DFT results

## FeSb2 (I4/mcm)
PET-OMat-S (machine-learned potential) results
remark: not the ground state
volume: 20 A^3/atom
experiment: FeSb2 (Pnnm): volume = 20.94 Å³/atom (diffraction)

## anti-Ruddlesden–Popper Ca4As2O (I4/mmm)
DFT (PBE) results
volume: 23 A^3/atom

## SnPbGe₂ (P3m1, No. 156)
DFT (PBE) results
volume: 32 A^3/atom

## ordered Sc₀.₇₅Al₀.₂₅N (Cmmm, No. 65)
r²SCAN+SOC results
volume: 11 A^3/atom

## NbWS4 (Cm)
PBE+D3(BJ) results
volume: 18 A^3/atom

## MgCdCu2O4 (Pm)
PET-OMat-S (machine-learned potential) results
volume: 13 A^3/atom

## zinc-blende gallium arsenide
PET-OMAD-S (machine-learned potential) results
volume: 23 A^3/atom
experiment: volume = 22.59 Å³/atom (diffraction)

## MgZnGeSb2 (P-6m2), at 1.5 GPa
WC results
volume: 26 A^3/atom